Sr2Y2O5 (strontium yttrium oxide) (Cmcm, #63) / r2SCAN meta-GGA / volume 15 A^3/atom
intermetallic V15WFe32Al16 (Im-3m, #229) / r2SCAN meta-GGA / volume 11 A^3/atom
SrMg2In2N4 (strontium magnesium indium nitride) (P4/m, #83) / r2SCAN meta-GGA / volume 15 A^3/atom
Zn (I4/mmm) / r2SCAN meta-GGA / volume 15 A^3/atom [measured: Zn (P63/mmc): volume = 15.21 Å³/atom (diffraction)]
S4SiV2 (Fd-3m, #227) / r2SCAN meta-GGA / volume 18 A^3/atom
ZnMn3O4 (zinc manganese oxide) (I-42m, #121) / r2SCAN meta-GGA / volume 13 A^3/atom
Cd6Se5Te (P3m1, #156) / r2SCAN+rVV10 / volume 29 A^3/atom
Zn3AlSb3 (zinc aluminum antimonide) (P2/m, #10) / r2SCAN+rVV10 / volume 26 A^3/atom